Calculated properties

Pd3Cd3Sb2 (Pm), +3% biaxial strain parallel to (010) / DFT (PBE) / D(EF): 0.424 states/eV per atom
Y2MnAlO6 (P4/mmm) / DFT-LDA / density: 5.998 g/cc / mean nearest-neighbor separation: 1.978 Å / unit-cell edge length a: 3.657 Å / c-axis lattice parameter: 7.365 Å / average nearest-neighbor distance at the 12-coordinate Y site: 2.592 Å
ordered InP0.5Sb0.5 (R3m), at 6 gigapascals / DFT (PBE) / unit-cell edge length a: 4.287 Å / c-axis lattice parameter: 21.20 Å / density: 5.643 g/cc / mean nearest-neighbor separation: 2.572 Å / shortest center-to-vertex distance in the P coordination polyhedron: 2.502 Å / maximum distance from P to its first-shell neighbors: 2.573 Å
ordered Hf0.8Zr0.2N (R-3m), at 3 gigapascals / DFT (PBEsol) / theoretical band-gap energy: 0.0 eV
Na3VAs2Cl2 (Fmm2), at 1 GPa / DFT (PBE) / density: 2.937 g/cc / mean nearest-neighbor separation: 2.460 Å / shortest center-to-vertex distance in the V coordination polyhedron: 2.266 Å / maximum distance from V to its first-shell neighbors: 2.290 Å / ΔV/V0: -18.67 %
ordered Hf0.5Zr0.5O2 (Pmmn), -3% biaxial strain parallel to (001) / HSE06@PBE / theoretical band-gap energy: 6.4 eV
PtCuAl2 (P-3m1) / DFT (PBEsol) / density: 8.142 g/cc / mean nearest-neighbor separation: 2.536 Å / unit-cell edge length a: 3.805 Å / c-axis lattice parameter: 5.085 Å / average nearest-neighbor distance at the 8-coordinate Cu site: 2.542 Å
Rb4PBr (P-6m2), cell parameters taken from Rb4PCl / DFT (PBEsol) / mean nearest-neighbor separation: 3.325 Å / average nearest-neighbor distance at the 3-coordinate Br site: 3.281 Å
BaCaTiSnO6 (I-4), on the lattice of SrCaTiSnO6 / revPBE / theoretical min. direct gap: 2.916 eV
hunchunite (Au2Pb), -1.6% biaxial strain parallel to (001) / PET-OMAD-S (machine-learned potential) / atomic volume: 21 Å³ per atom [measured: unstrained Au2Pb (Fd-3m): volume = 20.75 Å³/atom (diffraction)]
Cu2In (Amm2) / PBE+D3(BJ) / mean density of states in a window of roughly ±0.2 eV centred on EF: 0.298 states/eV per atom
InGaSe2, sheet / optB86b-vdW / theoretical min. direct gap: 1.563 eV
CdSn3O4 (P4mm) / r2SCAN+rVV10 / reciprocal of the direction-averaged inverse hole effective mass: 0.856 m₀
Li2PtF6 (lithium hexafluoroplatinate(IV)) (P42/mnm), +1% biaxial strain parallel to (001) / DFT (PBEsol) (remark: doubtful) / reciprocal of the direction-averaged inverse hole effective mass: 5.130 m₀
ordered In0.5Ga0.5P (Pmn21), Pm ordering, 50% unlike pairs / GFN1-xTB (tight binding) / ΔE relative to the P3m1 configuration: -10.08 meV per atom
Ag2CuGe (P3m1), at 5 GPa / r2SCAN meta-GGA / atomic volume: 15 Å³ per atom
ordered RuGe0.25Si0.75 (R3) / PET-OMat-S (machine-learned potential) / minimum optical phonon frequency ω_min at the Γ point (imaginary modes negative): 135.5 1/cm
beta-cristobalite-type germanium oxide (I-42d) / GW (G0W0 from PBE) / theoretical band-gap energy: 6.5 eV [measured: GeO2 (rutile, P42/mnm): band gap = 4.6 eV (single crystal, spectroscopic ellipsometry)]
full-Heusler VFe2Al, [001] axis strained uniaxially by -1.5% / PET-OMat-S (machine-learned potential) / atomic volume: 11 Å³ per atom
GaGe (I-4m2) / r2SCAN meta-GGA / mean density of states in a window of roughly ±0.2 eV centred on EF: 0.416 states/eV per atom
CdZnTe2 (P3m1), +1.5% biaxial strain in the (0001) plane / DFT (PBEsol) (remark: without LO-TO splitting) / highest-frequency Γ mode without LO–TO splitting: 173 1/cm
Y3ScIn2N6 (Pmmm) / DFT (PBEsol) / CBM effective mass: 0.10 m₀
CsCl-type iron monoaluminide / DFT (PBE) (remark: without LO-TO splitting) / highest-frequency Γ mode without LO–TO splitting: 346 1/cm
IrCuAl6 (P-6m2), at 10 gigapascals / revPBE / mean density of states in a window of roughly ±0.2 eV centred on EF: 0.312 states/eV per atom